First-principles data

[HSE06+D3] C₁₀H₆Se₂ [P-1], at 0.5 GPa: calculated energy band gap = 3.00 eV
[N12] SrAg₂BiF₈ [P-1]: calculated energy band gap = 0.00 eV
[HSE03] TiVInC [P63mc]: calculated energy band gap = 0.00 eV
[HSE] RbNaCu₂H₄ [F-43m]: calculated energy band gap = 2.58 eV
[GGA-PBEsol] velikite (Cu₂HgSnS₄), -4.5% uniaxial strain along [100]: calculated energy band gap = 0.00 eV; vs observed: unstrained Cu2HgSnS4 (I-42m): optical gap = 0.9 eV (at an unstated temperature)
[GGA-PBEsol] CuNiO₂ [R-3m]: calculated energy band gap = 0.00 eV; vs observed: CuNiO2 (phase not stated): band gap = 2.4 eV (sol-gel film, grain size 115 nm)
[DSH] SbN₉ [R-3]: calculated energy band gap = 5.01 eV
[r²SCAN] BaAg2GeSe3S [Cm], +1.5% biaxial strain in the (010) plane, other dimensions held: calculated energy band gap = 0.52 eV
[HSE] CsTaAs₂O₈ [C2/m], -0.5% biaxial strain in the (010) plane: calculated energy band gap = 5.03 eV
[GGA-PBEsol] KCaNb₂O₆ [Cmmm], +3% shear strain between [010] and [001]: calculated energy band gap = 0.00 eV
[DSH] Cu₂AlBS₄ [C2]: calculated energy band gap = 3.53 eV
[HSE] Mg2Cu3SbO6 [R-3c]: calculated energy band gap = 2.50 eV